{"formula": "NdMg₂Ni intermetallic", "sg": "Cmcm", "xc": "DFT-r2SCAN", "enthalpy of formation [eV per atom]": -0.1}
{"formula": "Th₂Rh₂In intermetallic", "sg": "P4/mbm", "xc": "DFT-PBE", "enthalpy of formation [eV per atom]": -0.9}
{"formula": "LiTh₄Sb₂Te₃", "sg": "R-3m", "case": "(0001) surface", "xc": "r²SCAN+rVV10", "E_surf [J/m²]": 0.3}
{"formula": "calcium actinium silicide CaAcSi₂", "sg": "Pmmn", "xc": "DFT-r2SCAN", "mass per unit volume [g cm⁻³]": 5.08, "decomposition energy (negative if stable) [meV per atom]": 52, "cohesive energy per atom [eV per atom]": 4.35, "DOS at EF [per eV per atom]": 0.52}
{"formula": "Nb3Os2CuSn3", "sg": "Cc", "xc": "DFT-r2SCAN", "cell volume per atom [Å3/atom]": 20}
{"formula": "Nb-doped (10^20.7 cm⁻³) WSe₂ alloyed with 30% WS₂ and grown at 950 °C with an anion share of 0.9", "xc": "r²SCAN", "remark": "an upper limit", "log10 of the compensating charge concentration in cm⁻³": 12}
{"formula": "NaLuO2", "sg": "R-3m", "xc": "DFT-r2SCAN", "mass per unit volume [g cm⁻³]": 7.28, "decomposition energy (negative if stable) [meV per atom]": -141, "cohesive energy per atom [eV per atom]": 5.81}
{"formula": "thallium aluminum selenide TlAlSe₂", "sg": "I4/mcm", "xc": "DFT-HSE06", "cell volume per atom [Å3/atom]": 27}
{"formula": "InZrTe2", "sg": "R3m", "xc": "r²SCAN+rVV10", "magnetization M [μB per atom]": 0.0}
{"formula": "thorium telluride ThTe₂", "sg": "Pnma", "xc": "r²SCAN+rVV10", "magnetization M [μB per atom]": 0.0}
{"formula": "barium actinium niobium oxide Ba₂AcNbO₆", "sg": "R-3", "xc": "DFT-r2SCAN", "calculated minimum direct band gap [eV]": 3.82}
{"formula": "ZrNCl", "sg": "P-3m1", "xc": "r²SCAN+D4", "mass per unit volume [g cm⁻³]": 3.91, "decomposition energy (negative if stable) [meV per atom]": 293}
{"formula": "CuAlO2, doped with 10^20.3 cm⁻³ Mg and 10^16 cm⁻³ Ag, grown at 1100 °C with anion share 1 and copper share 0.9", "xc": "r²SCAN", "log10 of the p-type carrier density in 1/cm³": 19.46, "log10 of the compensating charge concentration in cm⁻³": 14.6, "μ − μ_sat [eV]": -0.563}
{"formula": "Ac₂RuIn intermetallic", "sg": "Pmmn", "xc": "DFT-r2SCAN", "magnetization M [μB per atom]": 0.0}
{"formula": "3R-TaS2", "sg": "R3m", "xc": "rev-vdW-DF2", "cell volume per atom [Å3/atom]": 19, "lab value": "TaS2 (Fmm2): volume = 35.06 Å³/atom (diffraction)"}
{"formula": "Hf₂MnInPb₂ intermetallic", "sg": "P4/mmm", "xc": "DFT-r2SCAN", "enthalpy of formation [eV per atom]": 0.0}
{"formula": "Li-doped (10^18 cm⁻³) CuI alloyed with 40% CuBr and grown at 350 °C with an anion share of 1", "xc": "HSE (33% exact exchange) with PBEsol spin-orbit shift", "acceptor level EA [eV]": 0.185}
{"formula": "barium aluminum phosphide Ba₃AlP₃", "sg": "Cmce", "xc": "DFT-r2SCAN", "enthalpy of formation [eV per atom]": -1.2}
{"formula": "praseodymium rhodium boride PrRh₂B₂", "sg": "Fddd", "xc": "DFT-r2SCAN", "mass per unit volume [g cm⁻³]": 8.21, "decomposition energy (negative if stable) [meV per atom]": -17, "DOS at EF [per eV per atom]": 0.39}
{"formula": "thallium tin oxide Tl₂SnO₃", "sg": "Cmcm", "xc": "DFT-r2SCAN", "bulk modulus [GPa]": 24}
{"formula": "zirconium platinum gallium antimonide Zr₂Pt₂GaSb", "sg": "I-42d", "xc": "DFT-r2SCAN", "cell volume per atom [Å3/atom]": 21}
{"formula": "TmPdAl intermetallic", "sg": "Pnma", "xc": "DFT-r2SCAN", "remark": "4f moments left out", "magnetization M [μB per atom]": 0.0}
{"formula": "BiICl₂", "sg": "P2₁/m", "xc": "vdW-DF3-opt2", "mass per unit volume [g cm⁻³]": 5.81, "decomposition energy (negative if stable) [meV per atom]": 22}
{"formula": "La3Sc2Ge3", "sg": "P4/mmm", "xc": "the learned potential PET-MAD, at its own relaxed structure and not DFT's", "volume V after geometry optimisation with a machine-learned force field [Å3/atom]": 27.82, "MLIP formation energy (MLIP-relaxed structures) [eV per atom]": -0.841, "formation energy with respect to competing phases, with relaxations and energies from the same ML interatomic potential [meV per atom]": 53}